Computed values

With HSE06+D3, we obtain for zinc-blende AlAs in F-43m a unit-cell edge length a of 5.616 angstrom. Experimentally, it has a = 5.66 Å (298 K).

Calculations on B3Ca4LaO10 in Cm, monoclinic with DFT (LDA) yield a unit-cell edge length a of 8.021 angstrom, a lattice parameter b of 15.767 angstrom, a c-axis length of 3.565 angstrom and an angle β between lattice vectors a and c of 101.31 deg. Measurements on it find a = 8.168, b = 16.081, c = 3.63 Å (X-ray diffraction, on the paper's own axes).

Calculations on Al5Co2 in P6_3/mmc, hexagonal with r2SCANh yield a unit-cell edge length a of 7.583 angstrom and a c-axis length of 7.501 angstrom. As measured, Al5Co2 (P63/mmc) has a = 7.656, c = 7.593 Å.

Calculations on rhombohedral perovskite AlO3Pr with DFT-PBEsol yield a unit-cell edge length a of 5.345 angstrom and a c-axis length of 12.944 angstrom. When it is measured, a = 5.334, c = 12.984 Å (neutron powder diffraction).

Calculations on pyrochlore O7Ti2Yb2 with PBE0 yield a unit-cell edge length a of 10.001 angstrom. Experiment gives it a = 10.02 Å (cubic pyrochlore, 250 K, neutron powder diffraction).

Calculations on alpha-AgGaO2 with HSEsol yield a unit-cell edge length a of 2.965 angstrom and a c-axis length of 18.383 angstrom. As measured, AgGaO2 (R-3m) has a = 2.989, c = 18.534 Å (3-layer polytype, powder).

Calculations on ilmenite BiNaO3 with vdW-DF-cx yield a unit-cell edge length a of 5.623 angstrom and a c-axis length of 16.088 angstrom. In the lab, it shows a = 5.56, c = 16.02 Å (diffraction).

Calculations on As2LiSn2 in R-3m, rhombohedral with r2SCAN+rVV10 yield a unit-cell edge length a of 3.986 angstrom and a c-axis length of 25.369 angstrom.

Calculations on SmRh2 in Fd-3m with revTPSS yield a unit-cell edge length a of 7.512 angstrom. In the lab, SmRh2 (Fd-3m) shows a = 7.537 Å (powder X-ray diffraction at room temperature).

With DFT (LDA), we obtain for S3Ti in P2_1/m, monoclinic a unit-cell edge length a of 4.838 angstrom, a lattice parameter b of 3.333 angstrom, a c-axis length of 8.598 angstrom and an angle β between lattice vectors a and c of 97.23 deg. When S3Ti (P21/m) is measured, a = 4.973, b = 3.405, c = 8.815 Å (powder XRD at room temperature, on the paper's own axes).

With LAK, we obtain for B6Pr in Pm-3m, cubic a unit-cell edge length a of 4.156 angstrom. Experiment gives it a = 4.12 Å (D2_1 (CaB6 type)).

Calculations on CdP4 in P21/c with DFT (r2SCAN) yield a unit-cell edge length a of 5.290 angstrom, a lattice parameter b of 5.176 angstrom, a c-axis length of 7.662 angstrom and an angle β between lattice vectors a and c of 99.48 deg. Experimentally, it has a = 5.27, b = 5.19, c = 7.66 Å (X-ray diffraction, on the paper's own axes).

Calculations on KLuW2O8 in C2/c with DFT (r2SCAN) yield a unit-cell edge length a of 10.632 angstrom, a lattice parameter b of 10.267 angstrom, a c-axis length of 7.485 angstrom and an angle β between lattice vectors a and c of 130.82 deg. Experiment gives KLuW2O8 (C2/c) a = 10.576, b = 10.214, c = 7.487 Å (single crystal, single-crystal X-ray diffraction, on the paper's own axes).

Calculations on Cl3Er in C2/m, monoclinic with revTPSS (remark: it relaxed far from the starting structure) yield a unit-cell edge length a of 6.872 angstrom, a lattice parameter b of 11.900 angstrom, a c-axis length of 7.731 angstrom and an angle β between lattice vectors a and c of 106.79 deg.

With optB86b-vdW, we obtain for B2 GaRh a unit-cell edge length a of 3.018 angstrom. In the lab, GaRh (Pm-3m) shows a = 3.01 Å (CsCl type).

With r2SCAN+D3, we obtain for alpha-ILiO3 a unit-cell edge length a of 5.438 angstrom and a c-axis length of 5.063 angstrom. When it is measured, a = 5.48, c = 5.17 Å (E2_3).

Calculations on NaCl-type STh with r2SCAN0 yield a unit-cell edge length a of 5.703 angstrom. Experimentally, it has a = 5.685 Å (NaCl type, 298 K).

Calculations on KPb2Cl5 in P21/c with revTPSS (remark: it relaxed far from the starting structure) yield a unit-cell edge length a of 8.903 angstrom, a lattice parameter b of 7.950 angstrom, a c-axis length of 12.625 angstrom and an angle β between lattice vectors a and c of 89.95 deg.

Calculations on CsH2O4P in P2_1/m, monoclinic with r2SCANh yield a unit-cell edge length a of 4.908 angstrom, a lattice parameter b of 6.292 angstrom, a c-axis length of 7.892 angstrom and an angle β between lattice vectors a and c of 108.35 deg. Experiment gives it a = 7.912, b = 6.383, c = 4.88 Å (X-ray diffraction, on the paper's own axes).

With hybrid DFT (HSE06), we obtain for LiEuPSe4 in Ama2 a unit-cell edge length a of 9.820 angstrom, a lattice parameter b of 9.973 angstrom and a c-axis length of 7.599 angstrom. Measurements on LiEuPSe4 (Ama2) find a = 10.559, b = 10.415, c = 6.492 Å (crystal structure refinement, on the paper's own axes).

With hybrid DFT (HSE06), we obtain for Au2Y in I4/mmm, tetragonal a unit-cell edge length a of 3.725 angstrom and a c-axis length of 9.028 angstrom. As measured, it has a = 3.691, c = 8.959 Å (MoSi2 type).

With r2SCAN+D3, we obtain for monoclinic LaO4V a unit-cell edge length a of 6.704 angstrom, a lattice parameter b of 7.264 angstrom, a c-axis length of 8.372 angstrom and an angle β between lattice vectors a and c of 125.81 deg. In experiments on it, b = 7.283 Å (powder XRD at ambient pressure, on the paper's own axes).

Calculations on Ca3LiO6Os in R-3c, rhombohedral with DFT (r2SCAN) yield a unit-cell edge length a of 9.252 angstrom and a c-axis length of 10.741 angstrom. Measurements on it find a = 9.274, c = 10.78 Å (290 K, diffraction).

Calculations on AlB2-type B2Zr with HSEsol yield a unit-cell edge length a of 3.148 angstrom and a c-axis length of 3.503 angstrom. As measured, it has a = 3.17, c = 3.532 Å (polycrystal, X-ray diffraction).

With vdW-DF3-opt2, we obtain for Rb in Im-3m a unit-cell edge length a of 5.513 angstrom. Measurements on it find a = 5.605 Å (bcc).

Calculations on rock-salt IK with DFT-PBEsol yield a unit-cell edge length a of 7.005 angstrom. In the lab, it shows a = 7.052 Å (NaCl structure, x-ray diffraction).

Calculations on CuAs2O4 in P42/mbc with DFT (r2SCAN) yield a unit-cell edge length a of 8.683 angstrom and a c-axis length of 5.543 angstrom. Experiment gives it a = 8.592, c = 5.573 Å (trippkeite).

Calculations on L12 Rh3Ti with rVV10 yield a unit-cell edge length a of 3.879 angstrom. In the lab, Rh3Ti (Pm-3m) shows a = 3.815 Å (77.5 to 80 at% Rh, annealed 600 to 1630 C).

With DFT-PBEsol, we obtain for kagome Fe3Sn2 in R-3m a unit-cell edge length a of 5.246 angstrom and a c-axis length of 19.439 angstrom. Measurements on it find a = 5.34, c = 19.8 Å.

Calculations on Ge2MnNa2Se6 in I4/mcm, tetragonal with revPBE yield a unit-cell edge length a of 8.182 angstrom and a c-axis length of 19.452 angstrom. Experiment gives it a = 7.772, c = 19.077 Å (153 K, diffraction).

Calculations on NTb in Fm-3m, cubic with vdW-DF2 yield a unit-cell edge length a of 5.037 angstrom. In experiments on NTb (Fm-3m), a = 4.933 Å (NaCl type).

Calculations on cubic AgBiBr6Cs2 with revPBE+D3 yield a unit-cell edge length a of 11.363 angstrom. Experimentally, it has a = 11.278 Å (cubic double perovskite, 300 K, neutron powder diffraction).